Simulation summary

crystal  space group  system  method  remark  result  measured
pyrite-type RhSe2  Pa-3  -  LAK  -  calculated electronic band gap 0.0 eV  RhSe2 (phase not stated): optical gap 0.6 eV (300 K, direct)
α-NbO$_2$  I4$_1$/a, No. 88  -  RPBE  -  a-axis lattice constant 13.896 Å; cell length c 6.076 Å  a = 4.837 Å (tetragonal, subcell; superstructure a is 2√2 times larger, X-ray and electron diffraction)
hexagonal Pr$_2$O$_3$  -  r2SCAN-optimized structure  DD-RSH-CAM  4f levels left out  calculated electronic band gap 6.3 eV  band gap 3.8 eV (hexagonal)
Ni$_3$V$_2$O$_8$  Cmce, No. 64  -  vdW-DF3-opt2  -  a-axis lattice constant 5.860 Å; b-axis lattice constant 11.379 Å; cell length c 8.171 Å  a = 5.906, b = 11.38, c = 8.24 Å (diffraction, on the paper's own axes)
alpha-Zr  -  -  vdW-DF-cx  -  cell volume per atom 23 Å³/atom  volume 23.28 Å³/atom (diffraction)
rocksalt TaC  -  -  PBE  -  B$_0$ 326 GPa  bulk modulus 330 GPa (298 K, isothermal)
Ag$_5$IO$_6$  R-3c, No. 167  -  r2SCAN+rVV10  -  cell volume per atom 13 Å³/atom  volume 13.63 Å³/atom (diffraction)
TiS$_3$  P2$_1$/m, No. 11  after r2SCAN+rVV10 structural relaxation  an optimally tuned hybrid  -  calculated direct gap E$_g$^dir 1.05 eV  band gap 1.3 eV
L10 FePt  P4/mmm, No. 123  -  HSEsol  -  a-axis lattice constant 2.723 Å; cell length c 3.708 Å  a = 2.719, c = 3.722 Å (ordered FePt, small tetragonal cell)
Cd12Ge17B8O58  P-4  -  vdW-DF2  -  a-axis lattice constant 15.417 Å; cell length c 4.839 Å  a = 14.928, c = 4.697 Å (293 K, diffraction)
rock-salt SrSe  Fm-3m  -  PBE0  -  cell volume per atom 31 Å³/atom  volume 30.23 Å³/atom (diffraction)
chalcopyrite CdSnP2  I-42d  -  HSE06  of the electrons alone, at long wavelengths  RI 3.12; optical anisotropy Δn 0.0392  refractive index 3.1 (chalcopyrite, at 1600 nm)
chalcopyrite ZnSnAs$_2$  -  -  OFR2  -  a-axis lattice constant 5.824 Å; cell length c 11.696 Å  a = 5.851, c = 11.704 Å (chalcopyrite, 298 K)
α-KHF$_2$  -  -  r2SCAN+D3  -  cell volume per atom 13 Å³/atom  volume 13.68 Å³/atom (diffraction)
rock-salt SrS  Fm-3m  -  HSE06  -  clamped-ion dielectric permittivity ε(∞) 4.20  electronic permittivity 4.4 (rock-salt)
Fe2GeO4  Fd-3m  -  PBE0  in its own antiferromagnetic order  net magnetic moment μ 0.0 μB/atom  -
Fe2As  P4/nmm  -  r2SCAN+D3  -  a-axis lattice constant 3.800 Å; cell length c 5.695 Å  a = 3.63, c = 5.97 Å (Cu2Sb type)
Sc$_5$Ga$_3$  P6$_3$/mcm, No. 193  -  vdW-DF3-opt2  -  net magnetic moment μ 0.0 μB/atom  -
BiCdO$_2$Cl  P2$_1$/m, No. 11  -  HSE06+D3  -  calculated direct gap E$_g$^dir 4.31 eV  -
HfAu  P4/nmm, No. 129  -  r2SCAN+D3  -  formation enthalpy -0.6 eV per atom  -
rutile MnF$_2$  -  -  B3LYP  -  a-axis lattice constant 4.934 Å; cell length c 3.321 Å  a = 4.874, c = 3.31 Å (rutile, 295 K, neutron diffraction)
cubic perovskite CsCaCl3  Pm-3m  -  MS2  -  formation enthalpy -2.5 eV per atom  -
alpha-FeP4  P21/c  -  PBEsol  -  formation enthalpy -0.5 eV per atom  -
Zn$_3$In$_2$S$_6$  P3m1, No. 156  after r2SCAN+rVV10 structural relaxation  DD-r2SCANH with spin-orbit coupling  -  calculated electronic band gap 1.0 eV  band gap 2.8 eV (optical absorption)
rhombohedral LaAlO3  R-3c  -  HSEsol  -  calculated electronic band gap 5.4 eV  band gap 5.6 eV (single crystal, optical measurement)
H3PO4  P21/c  -  PET-OMATPES (a learned potential that was trained on r2SCAN), at its own relaxed structure and not DFT's  -  cell volume per atom 10 Å³/atom  volume 9.77 Å³/atom (295 K, diffraction)
halite (NaCl)  -  r2SCAN-optimized structure  HSE06  -  calculated electronic band gap 6.6 eV  band gap 8.8 eV (cubic)
B20 MnSi  P2$_1$3, No. 198  -  r2SCAN+D4  -  cell volume per atom 12 Å³/atom  volume 11.82 Å³/atom (diffraction)
α-P$_4$S$_3$  -  -  revPBE+D3  -  calculated electronic band gap 2.0 eV  -
CeB$_6$  Pm-3m, No. 221  -  rev-vdW-DF2  -  B$_0$ 175 GPa  bulk modulus 168 GPa (single crystal, 200 K, ultrasonic)
LiNb$_3$O$_8$  P2$_1$/c, No. 14  -  revPBE  -  formation enthalpy -2.5 eV per atom  -
rocksalt CaO  -  -  HSEsol  -  a-axis lattice constant 4.753 Å  a = 4.811 Å (cubic)